{"compound": "RbCuC2 (rubidium copper carbide)", "space_group": "P4/mmm, #123", "experiment": "volume = 24.47 Å³/atom (diffraction)", "method": "DFT-HSE06", "V/N [A^3/atom]": 25.9}
{"compound": "WMo3S6Te2", "space_group": "P3m1", "system": "Cr substituting for Mo (site 1 of 3), 1 in 9", "method": "DFT-HSE06", "remark": "doubtful: it includes the strain energy of another functional's geometry", "substitution energy [eV]": 2.25}
{"compound": "Zr5In2Sn intermetallic", "space_group": "I4/mcm, #140", "method": "DFT (LDA)", "DOS within ~0.4 eV of EF [states/eV per atom]": 1.174}
{"compound": "Mg2LaPd", "space_group": "Cmcm", "method": "DFT-PBEsol", "V/N [A^3/atom]": 23.0}
{"compound": "Na2CS3", "space_group": "C2/c, #15", "system": "Zn incorporated on the Na sublattice, 1 out of 12", "method": "DFT-PBEsol", "substitution energy [eV]": 1.63}
{"compound": "Au5Ag intermetallic", "system": "(10-10)-oriented slab, ~9 Å slab cut parallel to {11-20} of the hexagonal parent structure, with Ni occupying the outermost Au sites", "method": "DFT-PBEsol", "remark": "doubtful", "magnetic moment [μB/atom]": 0.22}
{"compound": "La2Rh4ZnGa3 intermetallic", "space_group": "P-4m2, #115", "system": "Ni incorporated on the Zn sublattice, 1 out of 4", "method": "DFT-HSE06", "remark": "doubtful: it includes the strain energy of another functional's geometry", "substitution energy [eV]": 1.05}
{"compound": "CoPSe (010)", "space_group": "Pca2_1, #29", "system": "d_slab = 11.1 Å", "method": "HISS", "valence band maximum below the vacuum level [eV]": 5.99}
{"compound": "RbSr2TaO5", "space_group": "Immm", "method": "HSE03+SOC", "calculated energy band gap [eV]": 4.64}
{"compound": "Y4ScAs5 (yttrium scandium arsenide)", "space_group": "I4/m, #87", "system": "(100) slab, d_slab = 9.0 Å", "method": "BLYP", "remark": "doubtful: the gap is so narrow that the bands may be crossed or inverted", "calculated minimum vertical band gap [eV]": 0.401}
{"compound": "Pt2PdGe (platinum palladium germanide)", "space_group": "Fmmm, #69", "system": "Fe incorporated on the Pt sublattice (13-fold site), 1 out of 16", "method": "PET-OMat-S (machine-learned potential)", "substitution energy [eV]": 0.51}
{"compound": "CaAg4P2 (calcium silver phosphide)", "space_group": "P4_2/mnm, #136", "method": "DFT-r2SCAN", "a-axis lattice constant [Å]": 7.922, "unit-cell edge length c [Å]": 4.164}